Calculated properties

Within HSE06, ordered Si0.2Ge0.8 in R-3m (biaxially strained by +1% in the (11-20) plane) is found to have a theoretical minimum direct band gap of 0.920 eV. Experiment gives Si0.2Ge0.8 (hexagonal (lonsdaleite, 2H) random alloy, P63/mmc) a band gap of 0.57 eV (nanostructure, 4 K, photoluminescence).
Ga2Al2PSb3 in C2 was studied in PBEsol (remark: doubtful), where its me* equals 0.10 mₑ.
Within MACE-MPA-0 (machine-learned potential), Mg3Zn4STe6 in R3m is found to have a frequency of the lowest Γ-point optical mode (negative values denote imaginary frequencies) of 21.10 cm-1.
Within vdW-DF2, CoMgGe in P4/nmm (on the lattice of CoGaGe) is found to have a near-Fermi-level density of states (DOS, window half-width ≈ 0.2 eV) of 0.614 states/eV per atom, a spin polarization ratio near the Fermi energy of 19.38 % and a largest atomic spin magnetic moment of 0.279 Bohr magnetons.
Within PBEsol, TeSe3O in P1 (under uniaxial strain of +4.5% in the [010] direction, other dimensions fixed) is found to have a me* of 0.61 mₑ.
MnCuZn6 in P4/mmm (biaxially strained by +3% in the (001) plane) was studied in PBEsol, where its cell volume per atom equals 13 Å3/atom.
MgTe in Fm-3m was studied in M11, where its theoretical minimum direct band gap equals 7.810 eV and its median optical excitation energy equals 10.38 eV. Experiment gives MgTe (F-43m) a band gap of 3.6 eV.
MgLa2O4 in Cmce was studied in HSE06, where its cell volume per atom equals 14 Å3/atom.